First-principles data

Task: estimate the LDA result for HfF2I2 (Cmmm) (external pressure of 0.5 GPa).
Answer: m_e* 1.10 m_e

Task: estimate the LDA result for gamma-CuI (F-43m).
Answer: m_e* 0.13 m_e
In experiments on it, the electron mass is 0.33 m_e (weighted average over directions).

Q: What does PBEsol give for Pb8S2Se3Te3 (Pm)?
A: The m_e* is 0.48 m_e.

Task: estimate the PBE+D3(BJ) result for LiAsBr4 (C2/m).
Answer: m_e* 0.54 m_e

Task: estimate the r2SCAN+D3(BJ)-ATM result for AlIn3P4 (P-43m).
Answer: m_e* 0.15 m_e

Task: estimate the PBE result for Pb8S6SeTe (R-3m) (uniaxially strained by -1.5% along [0001], zero transverse strain).
Answer: m_e* 0.15 m_e

Task: estimate the PBEsol result for wurtzite InP (P63mc).
Answer: m_e* 0.05 m_e
In experiments on InP (P63mc), the electron mass is 0.078 m_e (nanostructure, along c, magneto-photoluminescence up to 29 T).

Q: What does LDA give for Bi2TiS6 (Fdd2) (remark: doubtful: it relaxed to a cell whose proportions differ from the given one's by over 8%)?
A: The m_e* is 0.28 m_e.

Q: What does PBE give for WZrBi2O8 (C2) (-2.4% (010) biaxial strain)?
A: The m_e* is 0.86 m_e.

Q: What does PBE+D3(BJ) give for WMoS2Se2 (P-3m1) (+1% uniaxial strain along [1-100], other dimensions held) (remark: doubtful: the gap is so narrow that the bands may be inverted)?
A: The m_e* is 0.67 m_e.

Q: What does r2SCAN give for ZnSe (P3m1) (on the lattice of ZnS)?
A: The m_e* is 0.15 m_e.
Measurements on unstrained ZnSe (F-43m) find an electron mass of 0.16 m_e (zone-centre band edge, estimated for 0 K).

Q: What does PBE give for Zn2CdS3 (P3m1) (-0.8% (0001) biaxial strain)?
A: The m_e* is 0.16 m_e.

Q: What does r2SCAN give for TiHfPb2O6 (P4mm) (remark: doubtful)?
A: The m_e* is 1.08 m_e.

Task: estimate the PW91 result for a freestanding sheet of Bi2PbSe4.
Answer: m_e* 0.11 m_e

Q: What does PBEsol give for Al3As2Sb (I-4m2) (remark: doubtful)?
A: The m_e* is 0.33 m_e.

Q: What does r2SCAN give for SnBaSc2O6 (R3)?
A: The m_e* is 0.56 m_e.

Task: estimate the PBEsol result for Zn2STe (R3m) (under biaxial strain of +1.6% in the (0001) plane, other dimensions fixed) (remark: doubtful: the gap is so narrow that the bands may be inverted).
Answer: m_e* 0.10 m_e

Q: What does PBEsol+D3 give for Ga2SeS (P63mc) (+1% uniaxial strain along [1-100]) (remark: doubtful)?
A: The m_e* is 0.42 m_e.

Task: estimate the LDA result for Pb3VPO8 (R3m).
Answer: m_e* 1.10 m_e

Task: estimate the PBE result for ScGaN2 (P3m1) (+5.4% shear strain between [11-20] and [0001]).
Answer: m_e* 0.27 m_e

Q: What does r2SCAN give for Th2N2BrCl (P2_1/m) (-1.5% (001) biaxial strain)?
A: The m_e* is 0.67 m_e.

Task: estimate the r2SCAN result for AlGa2N3 (P3m1) (+2% (0001) biaxial strain).
Answer: m_e* 0.21 m_e

Task: estimate the PBE result for tetragonal PbTiO3 (P4mm) (-1.2% biaxial strain in the (110) plane) (remark: doubtful).
Answer: m_e* 0.99 m_e

Q: What does LDA give for Sn2ZrS6 (P-3m1)?
A: The m_e* is 0.58 m_e.

Task: estimate the GLLB-SC result for Al3GaAs4 (Cm) (shear strain of +3% between the [001] and [010] directions).
Answer: m_e* 0.16 m_e

Task: estimate the PBE result for Cd4S3Se (R3m) (+2% biaxial strain in the (0001) plane).
Answer: m_e* 0.09 m_e

Task: estimate the SCAN result for BaAl2TiO6 (P4/mmm).
Answer: m_e* 1.04 m_e

Task: estimate the LDA result for Al2PAs (P3m1).
Answer: m_e* 0.31 m_e

Task: estimate the PBE result for CdPbO2 (P4/nmm).
Answer: m_e* 0.50 m_e

Q: What does PBE+D3(BJ) give for CuBiPCl (P3m1) (remark: doubtful)?
A: The m_e* is 0.43 m_e.

Q: What does mBJ give for AsNbO4 (Cmmm)?
A: The m_e* is 0.32 m_e.

Q: What does LAK give for cubic TiSrO3?
A: The m_e* is 0.65 m_e.
Experimentally, it has an electron mass of 1.8 mₑ (roughly, a density-of-states mass, at light doping, below 9 K, from the electronic specific heat, on Nb-doped single crystals).